formula  symmetry  method  result  expt.
Ag1 In3 Sn1  Fmmm, No. 69  r²SCAN  permittivity at 633 nm (ε1) -35; permittivity at 633 nm (ε2) 18  -
Hf1 N2 Y1  R3̄m, No. 166  r²SCAN  daylight through a 10 nm film 89 %; width of hyperbolic range 0.00 eV; mean interband ε2 from 800 to 2500 nm 5.6  -
β-KBiP₂Se₆  -  r²SCAN+rVV10  gap slope with pressure -44.7 meV/GPa; calculated gap slope with log volume 0.95 eV; calculated least direct gap slope with log volume 0.64 eV; hydrostatic bulk modulus 21.2 GPa  -
Br2 Cs3 I1  P3̄m1, No. 164  r²SCAN+rVV10  energy above hull 44 meV/atom; cohesive energy 3.05 eV/atom; density 3.79 g/cm³; formation energy with spin-orbit coupling -1.924 eV/atom  -
B2 Cs2 O7 U1  C2/c, No. 15  r²SCAN  mean Bader charge (Cs) 0.90 e; mean Bader charge (U) 3.07 e; mean Bader charge (B) 2.41 e; mean Bader charge (O) -1.38 e  -
Ir4 Mg7 Y3  C2/m, No. 12  r²SCAN  formation energy -0.49 eV/atom  -
Au1 C1 Nb1 Ti2  P4/mmm, No. 123  r²SCAN  sizes of spin moments (with spin-orbit coupling, Ti) 0.20 μB; sizes of spin moments (with spin-orbit coupling, Nb) 0.18 μB; net spin moment (with spin-orbit coupling) 0.99 μB per formula unit  -
Ca2Co2GeC  Immm  r²SCAN  electrons per atom (filled shells, C 2p) 3.7; band centre from the Fermi level (filled shells, C 2p) -3.24 eV  -
B2 Co1 Fe1 Hf1  I4̄m2, No. 119  r²SCAN  unscreened plasma energy of free electrons 4.68 eV; least unscreened plasma energy over polarisations 4.04 eV; lowest plasmon 20.80 eV; plasmonic quality −ε1/ε2 at 633 nm 0.03; sunlight absorbed by an opaque piece 40 %; daylight through a 10 nm film 23 %  -
Rb3LiOsO4  C2/c  HSE  sizes of the largest moments within atomic spheres (Os) 0.85 μB; sizes of the largest moments within atomic spheres (O) 0.14 μB  -
MoAlSi  P3212  r²SCAN  field gradient Vzz (Mo) -5.22 ×10²¹ V/m²; field gradient's asymmetry (Mo) 0.12; quadrupole coupling size (Mo) 2.78 MHz; highest NQR line (Mo) 0.831 MHz; field gradient Vzz (Al) -2.19 ×10²¹ V/m²; field gradient's asymmetry (Al) 0.08  -
Co3 Ga16 Zr4  P4/mmm, No. 123  r²SCAN  field gradient Vzz (Zr) 3.09 ×10²¹ V/m²; field gradient's asymmetry (Zr) 0.02; quadrupole coupling size (Zr) 13.1 MHz; highest NQR line (Zr) 3.94 MHz  -
Ag2Te  P-3m1  r²SCAN+rVV10  energy above hull 15 meV/atom; cohesive energy 3.01 eV/atom; density 8.07 g/cm³; formation energy with spin-orbit coupling -0.062 eV/atom  Ag2Te (P21/c): cohesive energy = 2.82 eV per atom (heats of formation), formation enthalpy = -37.22 kJ/mol (tabulated standard enthalpy of formation); Ag2Te (hessite, P21/c): density = 8.5 g/cm³
KDy(C₂O₄)(SO₄)·H₂O  P2₁/c, No. 14  r²SCAN+rVV10  shear modulus 26.8 GPa; Young's modulus 69.6 GPa; Poisson ratio 0.30; density 3.68 g/cm³; hydrostatic bulk modulus 56.0 GPa; universal anisotropy index 0.87  -
Zn2VO4  C2/m  r²SCAN+U  mean Bader basin volume (Zn) 9.6 Å³; mean Bader basin volume (V) 7.0 Å³; mean Bader basin volume (O) 11.7 Å³  -
As2 Cu2 K1 Li2  R3̄m, No. 166  r²SCAN  electrons per atom (filled shells, K 3p) 6.0; band centre from the Fermi level (filled shells, K 3p) -14.22 eV; electrons per atom (filled shells, Cu 3d) 9.8; band centre from the Fermi level (filled shells, Cu 3d) -2.62 eV; electrons per atom (filled shells, As 4s) 1.7; band centre from the Fermi level (filled shells, As 4s) -10.61 eV  -
Au1 Fr3 Rb2 Sb2  R3̄m, No. 166  r²SCAN+rVV10  quadrupole coupling size (Sb) 174 MHz; highest NQR line (Sb) 52.3 MHz  -
SrLaAgAu  Amm2  r²SCAN  formation energy -0.55 eV/atom  -
Br8 Na1 Pb2 Y1  P2/m, No. 10  r²SCAN+rVV10  electron density of states mass 1.9 m_e; effective density of conduction states at 300 K 6.5e+19 per cm³; distance to the next conduction band 0.05 eV; hole mass 1.3 m_e; hole density of states mass 2.4 m_e; effective density of valence states at 300 K 9.1e+19 per cm³  -
Ba1 Cd2 Pt1  Cmcm, No. 63  r²SCAN  nearest neighbours (Pt–Cd) 2.84 Å; nearest neighbours (Ba–Pt) 3.14 Å  -
Bi4 Sc2 Sr3  C2/m, No. 12  r²SCAN+rVV10  mean electron effective mass 2.70 m_e  -
Li2 Mg1 O6 Pt2  C2/m, No. 12  r²SCAN  hole mass (at 11° from a) 1.2 m_e; hole mass (along b) 2.2 m_e; hole mass (at 11° from the normal to the ab plane) 6.5 m_e  -
HfNiRuAl  F-43m  r²SCAN  sizes of spin moments (with spin-orbit coupling, Ni) 0.38 μB; sizes of spin moments (with spin-orbit coupling, Ru) 0.18 μB; net spin moment (with spin-orbit coupling) 0.56 μB per formula unit  -
Cr3 Si1 Ta2  R3̄m, No. 166  r²SCAN  states at Fermi level with spin-orbit coupling 0.34 per eV per atom; cohesive energy with spin-orbit coupling 5.29 eV/atom  -